Calculated properties

compound; space group; case; lab value; theory; remark; ΘD (elastic) [K]
ordered GaAs0.75Sb0.25; Amm2; -; -; GFN1-xTB (tight binding); -; 256.4
Al1 Ga1 In1 Sb3; Cm; -; -; PET-MAD-S 1.6 (machine-learned potential); -; 234.6
As1 Ga3 P2; Imm2; -; -; PET-OMat-S (machine-learned potential); -; 379.5
L11 PtAg; -; -; -; PET-OMat-S (machine-learned potential); -; 250.6
ordered Mg0.75Zn0.25O; P2/m; -; -; GGA-PBE; -; 742.0
L12 FeCu3; Pm-3m; -; -; GGA-PBE; not the ground state; 255.9
As2 In3 Sb1; Cm; -; -; SevenNet-0 (machine-learned potential); -; 168.7
Cd1 Mg1 S3 Zn1; P3m1; -; -; GGA-PBE; -; 286.8
CsCl-type YZn; -; -; Debye temperature = 306.8 K (single crystal, from elastic constants, single-crystal elastic constants); GGA-PBEsol; -; 290.3
As1 B3 Ga1 P1 Sb2; Pm; -; -; PET-OMat-S (machine-learned potential); -; 431.9
ordered AlP0.875As0.125; Cm; -; -; GFN1-xTB (tight binding); -; 380.9
ordered Nb0.5Ta0.5Si; P4/mmm; -; -; LDA; -; 376.6
Mg1 O1; -; -; Debye temperature = 946 K (periclase, single crystal); SevenNet-0 (machine-learned potential); -; 778.9
Pd1 Ru1; P4/mmm; lattice fixed to that of NiRu; -; GGA-PBEsol; -; 574.1
Ge1 S1; R3m; -; -; GGA-PBE; -; 308.9
Al1 In2 Sb3; P3m1; -; -; r²SCAN; -; 229.7